DFT results

Compound	Space group	Case	measured	Functional	Remark	Result
alpha-CdSO4	-	-	-	r²SCAN	-	computed max. energy gap near EF 3.689 eV; computed E_gap (HOMO-LUMO) 3.689 eV
Cu2O	P42/nnm	at a (001) biaxial strain of +0.8%	unstrained Cu2O (cuprite, Pn-3m): band gap 2.0 eV	HSE06	-	computed max. energy gap near EF 2.025 eV; computed E_gap (HOMO-LUMO) 2.025 eV
6H-Ba4Ta2O9	P63/m	-	-	HSE06	-	computed max. energy gap near EF 5.601 eV; computed E_gap (HOMO-LUMO) 5.601 eV
Cs2GeCl6	Fm-3m	-	-	LDA	-	computed max. energy gap near EF 2.698 eV; computed E_gap (HOMO-LUMO) 1.862 eV
WMoSe4	P-6m2	-	Mo0.5W0.5Se2 (monolayer, P63/mmc): optical gap 1.57 eV (monolayer, 300 K, photoluminescence)	GFN1-xTB (tight binding)	-	computed max. energy gap near EF 1.104 eV; computed E_gap (HOMO-LUMO) 1.104 eV
LaYAl2O6	R32	Y_La⁰, 40 atoms per supercell	-	B3LYP	-	computed max. energy gap near EF 6.788 eV; computed E_gap (HOMO-LUMO) 6.788 eV
ordered ScIn0.5Ga0.5O3	P-3m1	V_O⁰ (next to 3 Ga and 1 Sc), 30 atoms per supercell	-	HSE06	-	computed max. energy gap near EF 2.575 eV; computed E_gap (HOMO-LUMO) 2.575 eV
MgZn2O3	Cmc21	-	MgZn2O3 (alloy, P63mc): band gap 3.99 eV (film, optical transmission)	r²SCAN	-	computed max. energy gap near EF 1.981 eV; computed E_gap (HOMO-LUMO) 1.981 eV
ordered In0.25Al0.75N	Cm	V_Al⁰ (site 1 of 3), 32 atoms per supercell	-	HSE06	doubtful	computed max. energy gap near EF 0.839 eV
ordered Cd0.625Hg0.25Zn0.125Se	P1	V_Cd⁰ (site 2 of 5), 32 atoms per supercell	-	PBEsol	-	computed max. energy gap near EF 0.352 eV; computed E_gap (HOMO-LUMO) 0.000 eV
sulvanite-type Cu3TaS4	P-43m	-	band gap 2.75 eV (sulvanite)	PBEsol	-	computed max. energy gap near EF 1.873 eV; computed E_gap (HOMO-LUMO) 1.873 eV
delafossite CuInO2	-	Co_In, 1/7 substitution	-	revPBE	-	computed max. energy gap near EF 0.324 eV; computed E_gap (HOMO-LUMO) 0.127 eV
rutile SnO2	P42/mnm	Si substituting for Sn, 1 in 8	undoped SnO2 (rutile, P42/mnm): band gap 3.7 eV (0 K)	HSE06@PBE	-	computed max. energy gap near EF 2.614 eV; computed E_gap (HOMO-LUMO) 2.614 eV
Li4AgCl5	I4/mmm	Se_Cl (next to 1 Ag and 5 Li), doped with 20% selenium	-	revPBE	doubtful	computed max. energy gap near EF 1.872 eV
rutile GeO2	P42/mnm	N substituting for O, 1 in 16	undoped GeO2 (rutile, P42/mnm): band gap 4.68 eV	HSE06@PBE	-	computed max. energy gap near EF 2.791 eV; computed E_gap (HOMO-LUMO) 2.791 eV; net spin magnetic moment per cell 1 μB; largest single-site spin moment (m_max) 0.304 μB
ordered MoSe0.5Te1.5	P3m1	-	-	optB88-vdW	-	computed max. energy gap near EF 0.260 eV; computed E_gap (HOMO-LUMO) 0.260 eV
ordered In1.5Al0.5O3	R3	Cu_i⁰, 40 atoms per supercell	-	PBE+D3(BJ)	-	computed max. energy gap near EF 0.224 eV; computed E_gap (HOMO-LUMO) 0.000 eV
ordered W0.5Mo0.5S1.5Se0.5	P3m1	-	-	HSE06	-	computed max. energy gap near EF 1.231 eV; computed E_gap (HOMO-LUMO) 1.231 eV
ordered In0.8Al0.2P0.6As0.4	Cm	-	-	LDA	-	computed max. energy gap near EF 0.398 eV; computed E_gap (HOMO-LUMO) 0.398 eV
alpha-Li3N	-	-	band gap 2.2 eV (300 K)	HSEsol	-	computed max. energy gap near EF 2.019 eV; computed E_gap (HOMO-LUMO) 2.019 eV
ordered ZnS0.25Se0.25Te0.5	Amm2	-	-	LDA	-	computed max. energy gap near EF 0.612 eV; computed E_gap (HOMO-LUMO) 0.612 eV
B2 KBr	-	Te_Br, 1/16 substitution	undoped KBr (NaCl structure, Fm-3m): band gap 7.5 eV (approximate value)	LDA	-	computed max. energy gap near EF 2.673 eV; computed E_gap (HOMO-LUMO) 0.000 eV
NaLiNb2O6	R3	F substituting for O (3-fold site), 1 in 24	-	PBE	-	computed max. energy gap near EF 2.624 eV; computed E_gap (HOMO-LUMO) 0.000 eV
In2BrI	Amm2	Cl substituting for Br, 1 in 6	-	PBEsol	-	computed max. energy gap near EF 1.151 eV; computed E_gap (HOMO-LUMO) 1.151 eV